Benchmark for cubic KSbO3

### Volume
| source | value | notes |
|---|---|---|
| r²SCAN | 14.83 Å³/atom | calculated |
| measured | 14.75 Å³/atom | diffraction |